DFT results

## monoclinic Sm2Mn3Sb4S12 (C2/m)
vdW-DF2 results
remark: in its own antiferromagnetic order; 4f moments left out
magnetic moment per atom: 0.00 μB per atom

## trigonal SrCd2Sb2 (P-3m1)
vdW-DF-cx results
cell parameter a: 4.715 Å
lattice constant c: 7.728 Å
lab value: a = 4.709, c = 7.822 Å (diffraction)

## ilmenite NiTiO3 (R-3)
r2SCAN+D3 results
remark: without LO-TO splitting
highest Γ-point phonon frequency: 701 cm^-1
lab value: highest zone-centre phonon 705 cm⁻¹ (powder, Raman spectroscopy)

## tetragonal KN3 (I4/mcm)
HSEsol results
remark: of the electrons alone, at long wavelengths
refraction index: 1.58
birefringence: 0.227
lab value: size of the birefringence 0.14 (at 589 nm, approximate value)

## cubic SrGeO3 (Pm-3m)
BEEF-vdW results
elastic stiffness constant C33: 267 GPa
elastic stiffness constant C44: 140 GPa
elastic stiffness constant C66: 140 GPa

## cubic Y2O3 (Ia-3)
vdW-DF3-opt2 results
elastic stiffness constant C33: 216 GPa
elastic stiffness constant C44: 75.4 GPa
elastic stiffness constant C66: 75.4 GPa
lab value: C44 74.6 GPa (cubic)

## orthorhombic Mo2C
optB88-vdW results
cell parameter a: 4.745 Å
b-axis length: 6.073 Å
lattice constant c: 5.232 Å
lab value: a = 4.733, b = 6.029, c = 5.205 Å (orthorhombic beta phase, 300 K, Pbcn setting, powder XRD, on the paper's own axes)

## spinel CoCr2O4 (Fd-3m)
RPBE results
magnetic moment per atom: 0.43 μB per atom
lab value: saturation moment per atom 0.0257 μB (spinel, 4 K)